Computed values

compound & symmetry & case & theory & remark & cell volume per atom [A^3/atom] & experimental value \\
\hline
CeMnSi & P4/nmm & - & r2SCAN & - & 18 & - \\
Si5Ge & P3m1 & - & HSE06 & - & 21 & - \\
HfSeH2 & R3m & (0001) biaxial strain, ε = -2.25% & HSE06 & - & 11 & - \\
Ba2NiN2 & Fmmm & - & PBEsol & doubtful: it relaxed to a cell whose proportions differ from the given one's by over 8% & 21 & - \\
InB4PSb4 & I-4 & - & PET-OMAD-S (machine-learned potential) & - & 19 & - \\
Sc2O2Se & P-3m1 & -3% strain applied along the [0001] axis & SevenNet-l3i5 (machine-learned potential) & - & 15 & - \\
WSeTe & Cm & - & rVV10 & - & 24 & - \\
AgCu2PS4 & Pmn21 & - & PBEsol & - & 18 & - \\
Rb2YBiTe4 & P2/m & - & AM05 & - & 38 & - \\
Ge4Si & R3m & - & PBEsol & - & 22 & - \\
ZrSe2 & P21/m & - & HSEsol & - & 23 & - \\
Ba2LaNbO6 & R-3 & - & PBEsol & - & 16 & Ba2LaNbO6 (C2/m): volume 16.10 Å³/atom (diffraction) \\